compound; space group; case; theory; remark; result; experimental value
NaGaCl₃Br; Cm; -1.2% uniaxial deformation along [010]; evGW0@r2SCAN; -; calculated smallest direct gap 7.420 eV; -
Fe₂CoGe; F4̄3m; -; PET-OMat-S (machine-learned potential); -; V/N 12 Å³ per atom; -
NiBiNO; P4/nmm; at 6 GPa; HSEsol; -; calculated Eg 0.0 eV; -
CoP₂O₆; P3̄1m; -; r2SCAN; not the ground state; "elastic tensor component C44 72.33 GPa; maximum local spin moment 2.738 μ_B; Poisson's ratio (Hill) 0.263; longitudinal acoustic velocity (polycrystalline average) 8.841 km/s; aggregate shear-wave velocity VS 5.015 km/s; elastic Debye temperature θD 810.0 K"; -
LaPdGeN; P4/nmm; -; PET-OMat-S (machine-learned potential); -; V/N 18 Å³ per atom; -
ZrHfSnS₆; P3m1; with the lattice vectors of ZrHfSnSe₆; r2SCAN+rVV10; -; "shear modulus (VRH average) 15.74 GPa; E_Hill 35.30 GPa; elastic tensor component C11 105.3 GPa; elastic tensor component C12 16.34 GPa; elastic tensor component C13 -1.77 GPa"; -
ScSbS; P4/nmm; -; r2SCAN; doubtful: the k-mesh, or the interpolation on it, may be too coarse; density of states within about 0.2 eV of the Fermi energy 0.036 states/eV per atom; -
V₄CoNi₃Si₄; Pmm2; at 4 GPa; SevenNet-0 (machine-learned potential); -; V/N 13 Å³ per atom; -
IrRh₆In; P4/mmm; -; HSE06; -; density of states within about 0.2 eV of the Fermi energy 0.578 states/eV per atom; -
BeNa₂F₄; I4̄2m; -; r2SCAN; -; enthalpy of formation -3.2 eV/atom; -
LuF₃; Pm3̄m; +2.4% uniaxial deformation along [001]; r2SCAN+D4; -; calculated Eg 6.7 eV; -
Fe₅Pt₆Co; Cmmm; -; r2SCAN; -; enthalpy of formation -0.3 eV/atom; -
ZrMo₃S₂Te₆; P3m1; -; rev-vdW-DF2; -; enthalpy of formation -0.5 eV/atom; -
W₄Te₃Se₅; Cm; -; PBE0@PBE; -; calculated Eg 1.9 eV; -
AlPt; P4/mmm; -; LDA; -; calculated Eg 0.0 eV; AlPt (P213): band gap = 0 eV (a metal, no gap)
CsCdAlP₂; C2/m; -; HSE06; -; calculated smallest direct gap 1.776 eV; -
NiAl₃; Pmmm; -; SCAN; -; "density of states within about 0.2 eV of the Fermi energy 0.358 states/eV per atom; average Fermi velocity 8.209 10⁵ m/s"; -
VW2Si6; Immm; at 12 GPa; rev-vdW-DF2; -; calculated Eg 0.0 eV; -
Rb2CdPbTe4; P42/mcm; -; r2SCAN; -; V/N 37 Å³ per atom; -
CsKLaBiSe₄; P2/m; -; mBEEF; doubtful; CBM effective mass 0.35 m_e; -
In4GaP3As2; Imm2; +2% biaxial strain in the (001) plane, other dimensions held; r2SCAN; -; calculated smallest direct gap 0.430 eV; -
CoRuBr₆; C2/m; -; rev-vdW-DF2; -; net magnetic moment μ 0.4 μB/atom; -
Hf5CrCo4; P4/mmm; -; r2SCAN; -; enthalpy of formation -0.3 eV/atom; -
Sc4Te3Se; Cmmm; +2.4% uniaxial strain along [100]; PET-MAD-S 1.6 (machine-learned potential); -; V/N 24 Å³ per atom; -